Simulation summary

Q: What does r²SCAN+rVV10 give for Co6LiZnGa4 [I4/mmm]?
A: The formation energy is -0.1 eV per atom.

Task: estimate the r2SCAN meta-GGA result for the (100) surface of RhPd4Ni4 [I4/mmm] (7.9 Å film).
Answer: work function 4.5 eV

Q: What does r²SCAN+SOC give for the (11-20) surface of RuRh2Pd [R-3m] (4.0 Å film)?
A: The surface energy is 2.5 J/m².

Q: What does r²SCAN+D3(BJ)-ATM give for neutral Vac_In in Sr2LaInTe4 [P2/m] (32 atoms per supercell, pure elements as reference) (remark: doubtful: it includes the strain energy of another functional's geometry)?
A: The formation energy is 0.6 eV.

Task: estimate the SevenNet-0 (machine-learned potential) result for Nb_V in HfTiV2Ge2 [I4mm] (substitution level 1/10).
Answer: substitution energy 0.1 eV

Q: What does SOGGA11 give for Te substituting for S in Mg3CdS4 [P-43m] (1 in 16)?
A: The calculated widest gap near the Fermi level is 2.779 eV and the calculated gap between filled and empty levels is 2.779 eV.

Q: What does HSE06 hybrid DFT give for the (001) surface of SrTlO2Br [P21/m] (16.4 Å film)?
A: The calculated band gap is 3.1 eV.

Q: What does DFT-LDA give for a neutral Na vacancy in Na2ZrF6 [P-31m] (27-atom cell, from the pure elements) (remark: doubtful: it includes the strain energy of another functional's geometry)?
A: The formation energy is 7.2 eV.

Q: What does AM05 give for the (001) surface of Ca2CdSb2 [Pnma] (8.7 Å film)?
A: The calculated band gap is 0.5 eV.

Task: estimate the HSE06 hybrid DFT result for Mg_Sr (6-fold site) in Sr3SiO5 [P4/ncc] (substitution level 1/12).
Answer: lattice constant a 7.092 Å, lattice constant c 10.50 Å, mean distance from the doped site to its 6 nearest neighbours 2.429 Å and change in volume per atom -0.698 %

Task: estimate the r2SCAN meta-GGA result for Cd4ZnSe3STe [C2].
Answer: energy of mixing from Cd4ZnS4Te and Cd4ZnSe4Te in the Imm2 structure 1.866 meV/atom

Q: What does DFT-LDA give for W3VS4Te4 [P3m1]?
A: The spin polarisation near the Fermi level is -11.47 % and the largest spin moment on one atom is 0.619 μB.

Task: estimate the MACE-MPA-0 (machine-learned potential) result for V4AgS8(0 0 1) surface [I-4m2] (14.4-Å-thick slab).
Answer: surface energy 0.1 J/m²

Q: What does DFT (PBEsol) give for Ba2Au4In3Sb [C222]?
A: The density of states within about 0.4 eV of the Fermi level is 0.529 states/eV per atom.

Q: What does DFT-LDA give for the (311) surface of NbRh3 [Pm-3m] (7.0 Å film)?
A: The density of states within about 0.2 eV of the Fermi level is 1.076 states/eV per atom.

Task: estimate the r2SCAN meta-GGA result for neutral Vac_Rh (next to 6 Ga and 3 Mg) in MgRhGa [P31m] (27 atoms per supercell, pure elements as reference).
Answer: formation energy 1.5 eV

Q: What does r2SCAN meta-GGA give for TlHgCl3 [Pnma]?
A: The lattice constant a is 9.255 Å, the lattice constant b is 4.382 Å and the lattice constant c is 14.07 Å.
As measured, TlHgCl3 (Pnma) has a = 9.16, b = 4.355, c = 14.04 Å (powder X-ray diffraction, on the paper's own axes).

Q: What does DFT (PBEsol) give for the (001) surface of MnPt3Cu [Cmcm] (7.7 Å film) (remark: not the ground state)?
A: The calculated band gap is 0.0 eV.

Task: estimate the HSE06 hybrid DFT result for Mn_Ir in NaPbIrH6 [F-43m] (substitution level 1/4) (remark: doubtful: it includes the strain energy of another functional's geometry).
Answer: substitution energy 3.4 eV

Task: estimate the MS-B86bl result for Ga_Zn in BeZnS2 [I-42d] (substitution level 1/8) (remark: doubtful).
Answer: net spin moment of the cell 0.111 μB and largest spin moment on one atom 0.037 μB

Task: estimate the r²SCAN+SOC result for ordered Ta0.8Nb0.2(0 0 1) surface [I4/m] (11.5-Å-thick slab).
Answer: work function 3.7 eV

Task: estimate the r2SCAN meta-GGA result for MgTaPd6 [P4/mmm].
Answer: density of states within about 0.4 eV of the Fermi level 0.489 states/eV per atom

Q: What does HSE06 hybrid DFT give for Y3CuO(1 0 0) surface [Cmcm] (7.1-Å-thick slab)?
A: The density of states within about 0.4 eV of the Fermi level is 0.577 states/eV per atom.

Task: estimate the DFT-LDA result for Ag4Sn(1 0 1) surface [I4/m] (7.1-Å-thick slab).
Answer: density of states within about 0.2 eV of the Fermi level 0.395 states/eV per atom

Task: estimate the PET-OMat-S (machine-learned potential) result for Ta7Ir6(10-11) surface [R-3m] (13.4-Å-thick slab).
Answer: surface energy 2.6 J/m²

Task: estimate the MS2 result for the (100) surface of TlSbO4 [Cmmm] (10.3 Å film) (remark: doubtful: it includes the strain energy of another functional's geometry).
Answer: surface energy 1.7 J/m²

Task: estimate the DFT (PBEsol) result for La3GeSe2 [C2/m].
Answer: density of states within about 0.4 eV of the Fermi level 0.386 states/eV per atom

Q: What does r2SCAN meta-GGA give for CuMoO4-III(0 1 0) surface (4.8-Å-thick slab) (remark: not the ground state)?
A: The ionization potential is 7.3 eV.

Task: estimate the HSE06 hybrid DFT result for Bi3SbSi6S18 [P3].
Answer: volume 27 Å³ per atom

Task: estimate the r2SCAN meta-GGA result for Ta6Nb5(1 0 0) surface [C2/m] (5.9-Å-thick slab).
Answer: density of states within about 0.2 eV of the Fermi level 1.198 states/eV per atom

Q: What does HSE06 hybrid DFT give for neutral O_i in Ga6PAs3Sb2 [C222] (24 atoms per supercell, pure elements as reference) (remark: doubtful: it includes the strain energy of another functional's geometry)?
A: The formation energy is -1.5 eV.

Task: estimate the HSE06 hybrid DFT result for Pd2Si [P31m].
Answer: density of states within about 0.4 eV of the Fermi level 0.163 states/eV per atom